Calculations on ordered LiSrAs₀.₇₅P₀.₂₅ (Pm, monoclinic) (at 1 GPa) with BEEF-vdW yield an electron effective mass of 0.50 electron masses.
Calculations on Pt₅LiAg₂ (I4/mmm, tetragonal) with PET-MAD-S 1.6 (machine-learned potential) yield a bulk modulus of 157 GPa.
With MACE-MPA-0+D3(BJ) (machine-learned potential), we obtain for C₅H₈NO₃PSe (P2₁/c, monoclinic) a volume of 11.6 Å³ per atom.
With HSE06, we obtain for La₂YScO₆ (P2₁/c, monoclinic) (+0.8% biaxial strain in the (001) plane) a calculated smallest direct gap of 6.109 eV, an energy relative to the unstrained cell of 1.449 meV/atom and a mean in-plane stress, positive in tension of 2.202 GPa.
With SG4, we obtain for Co₂TaSi₂ (I4/mmm, tetragonal) (-2.4% biaxial strain in the (100) plane) a calculated band gap of 0.00 eV.
Calculations on Ti₅Pt₄Au (P4/mmm, tetragonal) with PBEsol yield a volume of 15.2 Å³ per atom.
With HSE06, we obtain for lithium trisilicate (Li₂Si₃O₇) (Pbcm, orthorhombic) a lattice constant a of 5.987 Å, a lattice constant b of 4.891 Å, a lattice constant c of 19.70 Å, a density of 2.419 g/cm³, a mean distance to the nearest neighbour of 1.656 Å and a shortest distance from O to its first shell of neighbours of 1.579 Å. Experimentally, it has a = 5.997, b = 4.869, c = 19.648 Å (298 K, diffraction, on the paper's own axes).
Calculations on GaAl₂As₃ (P3m1, trigonal) (+3.6% biaxial strain in the (0001) plane, other dimensions held) with PBEsol yield an electron effective mass of 0.05 electron masses.
With r2SCAN, we obtain for Zn₄BiAs₂ (P1, triclinic) a density of states within about 0.4 eV of the Fermi level of 0.223 states/eV per atom.
With HSE06, we obtain for ordered Sn₂CdS₁.₅Te₁.₅ (Pm, monoclinic) a calculated band gap of 0.24 eV.
Calculations on ScWRu (Imma, orthorhombic) with PBEsol (remark: doubtful) yield a mean distance to the nearest neighbour of 2.715 Å and a lattice constant c of 7.088 Å.
With SevenNet-l3i5 (machine-learned potential), we obtain for MgZrNi (P-62m, hexagonal) (remark: doubtful: it relaxed to a cell whose proportions differ from the given one's by over 8%) a volume of 17.3 Å³ per atom.
With r2SCAN+D3(BJ), we obtain for C₁₁H₁₅CuCl₂N₂O₂ (P1, triclinic) (at 2 GPa) a change in volume of -9.316 %.
With PBEsol, we obtain for Mn₅Ga (Cmmm, orthorhombic) (-0.5% biaxial strain in the (001) plane) a magnetic moment of 0.56 μB per atom.
Calculations on LaAu₂Li₂ (I4/mmm, tetragonal) with MACE-MPA-0 (machine-learned potential) yield a formation energy of -0.64 eV per atom.
With LDA (VWN), we obtain for V3Ni (Pm-3n) a density of states within about 0.2 eV of the Fermi level of 1.493 states/eV per atom.
With HSE06+D3(BJ), we obtain for ZrSn₂S₆ (R-3, rhombohedral) a calculated smallest direct gap of 1.716 eV and a hole mass (harmonic mean over directions) of 0.561 m_e.
Calculations on palmierite-type barium orthovanadate with r2SCAN yield an electron effective mass of 2.17 electron masses.
Calculations on ordered Hg₀.₇₅Zn₀.₂₅Se (Amm2, orthorhombic) with PET-MAD-S 1.6 (machine-learned potential) yield a lowest optical phonon at the zone centre (negative if imaginary) of 15.90 cm⁻¹.
Calculations on Ti₃GaN₂ (P6₃/mmc, hexagonal) with r2SCAN yield a lattice constant a of 2.998 Å, a lattice constant c of 18.11 Å, a density of 5.683 g/cm³, a mean distance to the nearest neighbour of 2.193 Å, a shortest distance from Ga to its first shell of neighbours of 2.768 Å and a longest distance from Ga to its first shell of neighbours of 2.998 Å.
With r2SCAN, we obtain for TiMnO₄ (P2₁/c, monoclinic) (-2% biaxial strain in the (001) plane) a lattice constant a of 5.255 Å, a lattice constant b of 4.419 Å, a lattice constant c of 5.390 Å, a density of 4.814 g/cm³, a mean distance to the nearest neighbour of 1.879 Å and a shortest distance from Mn to its first shell of neighbours of 1.856 Å.
With rVV10, we obtain for elemental bromine (Br) (Cmce, orthorhombic) a shear modulus (Hill average) of 9.88 GPa, a Young's modulus (Hill average) of 25.06 GPa and a Poisson's ratio (Hill average) of 0.267.
With PBEsol, we obtain for Sr₄Zr₃O₁₀ (I4/mmm, tetragonal) a calculated smallest direct gap of 3.385 eV.
With r2SCAN, we obtain for PbCdSe₂ (P3m1, trigonal) a volume of 33.5 Å³ per atom.
With MACE-MPA-0 (machine-learned potential), we obtain for Ti₃Cr₂C₂N₃ (R3m, rhombohedral) a formation energy of -0.94 eV per atom.
Calculations on ScB₄P₅ (I-4, tetragonal) with PET-MAD-S 1.6+D3(BJ) (machine-learned potential) yield a volume of 13.8 Å³ per atom.
Calculations on FeCl2F6 (R-3) with MN12-SX yield a largest spin moment on one atom of 2.784 μB.
With HSE06, we obtain for TiTa₂ (P6₃/mmc, hexagonal) a volume of 18.6 Å³ per atom.
Calculations on Re₂Ag (Fmmm, orthorhombic) with PET-OMAD-S (machine-learned potential) yield a volume of 15.4 Å³ per atom.
Calculations on SOBr2 (P21/m) with MACE-MPA-0+D3(BJ) (machine-learned potential) yield a lowest optical phonon at the zone centre (negative if imaginary) of 23.97 cm⁻¹.
With mBEEF, we obtain for Mo₃Si₅C₈ (P3m1, trigonal) a density of states within about 0.4 eV of the Fermi level of 0.328 states/eV per atom.
With HSE06, we obtain for ordered PbHf₀.₅Zr₀.₅O₃ (P4/mmm, tetragonal) (on the lattice of Pb2HfTiO6) a calculated smallest direct gap of 3.436 eV.